Computed values

KTaF6 (potassium hexafluorotantalate(V)) in P42/mcm, #132
functional: SevenNet-0 (machine-learned potential)
atomic volume: 17.8 A^3/atom

Ta3 W2 Zr1 in P4/mmm, #123, uniaxial [001] strain of +1%
functional: LDA
atomic volume: 17.3 A^3/atom

Cd1 S7 Zn6 in R3m, #160
functional: HISS
atomic volume: 20.3 A^3/atom

Nb2 Si2 Ti1 in P4/mbm, #127
functional: HSE06
atomic volume: 15.3 A^3/atom

Cu1 Lu1 O2 in R-3m, #166
functional: PBEsol
atomic volume: 14.3 A^3/atom

Al2 Ga2 N5 Sb1 in R3m, #160
functional: TM
atomic volume: 11.9 A^3/atom

MgHg2Zn2Se5 in I-4m2
functional: PET-OMAD-S (machine-learned potential)
atomic volume: 25.5 A^3/atom

Rb1 S2 Tl1 in P-6m2, #187
functional: PBEsol
atomic volume: 30.7 A^3/atom

ordered Ba0.5Sr0.25Ca0.25S in Cmmm, #65
functional: LDA
atomic volume: 27.8 A^3/atom

Ca1 In1 Pd2 in P4/mmm, #123
functional: mBEEF
atomic volume: 19.1 A^3/atom

HgSe (mercury(II) selenide) in P3221, #154, uniaxial [1-100] strain of -1.5%
functional: PBEsol
atomic volume: 25.2 A^3/atom
measured: unstrained HgSe (F-43m): volume = 27.98 Å³/atom (diffraction)

F3 Fr1 K2 in P-3m1, #164, uniaxial [0001] strain of +1.2%
functional: PBEsol
atomic volume: 21.8 A^3/atom

C1 N3 V2 W2 in Cmmm, #65
functional: PBEsol
atomic volume: 9.4 A^3/atom

Ir2 Pb1 Sc1 in Fm-3m, #225
functional: r2SCAN+rVV10
atomic volume: 17.4 A^3/atom

Sc2Si2O7 (scandium pyrosilicate) in P21/c, #14
functional: r2SCAN
atomic volume: 11.4 A^3/atom
measured: Sc2Si2O7 (C2/m): volume = 11.47 Å³/atom (diffraction)

Ag1 Ga2 Ti1 in P4/mmm, #123
functional: optB86b-vdW
atomic volume: 15.9 A^3/atom

Ti4NiPd in Cmmm
functional: PET-OMat-S (machine-learned potential)
atomic volume: 15.4 A^3/atom

Ca2 Rh2 Zn1 in Immm, #71
functional: BLYP
atomic volume: 21.1 A^3/atom

Au1 Sb2 Sn1 in Cmmm, #65
functional: LDA
atomic volume: 25.0 A^3/atom

Ba1 Ga2 Mg1 Zn2 in P-3m1, #164
functional: OFR2
atomic volume: 21.4 A^3/atom

ordered Ga0.75Al0.25Sb0.25As0.75 in Amm2, #38
functional: GFN1-xTB (tight binding)
atomic volume: 24.6 A^3/atom

YAl2 (yttrium dialuminide) in P6/mmm, #191, +2% isotropic strain within the (0001) plane
functional: r2SCAN
atomic volume: 21.4 A^3/atom

RbNaMg2As2 in P4mm
functional: HSE06
atomic volume: 27.2 A^3/atom

Ag2CdZrS4 in I-42m, -0.5% biaxial strain in the (100) plane
functional: mBEEF
atomic volume: 25.0 A^3/atom

MgZnS2 in R-3m
functional: HSE06
atomic volume: 23.1 A^3/atom

K1 Sc1 Te2 in P-3m1, #164
functional: MS2
atomic volume: 32.7 A^3/atom

Ta3Sn in Pm-3n, -3.6% biaxial strain in the (001) plane
functional: HSE06
atomic volume: 17.7 A^3/atom
measured: unstrained Ta3Sn (Pm-3n): volume = 18.36 Å³/atom (diffraction)

ordered InSe0.75S0.25 in R3m, #160, uniaxial [11-20] strain of -0.5%
functional: MACE-MPA-0+D3(BJ) (machine-learned potential)
atomic volume: 29.4 A^3/atom

Ti3 V1 in Cmcm, #63
functional: BEEF-vdW
atomic volume: 16.3 A^3/atom

La3 Sb1 Te2 in Immm, #71
functional: PBEsol
atomic volume: 33.0 A^3/atom

ordered Sr0.5Ca0.5AuGa in P-3m1, #164, uniaxial [1-100] strain of +1.5%
functional: HISS
atomic volume: 23.5 A^3/atom

Cd2 N2 Sr1 in P-3m1, #164
functional: PET-OMAD-S (machine-learned potential)
atomic volume: 16.2 A^3/atom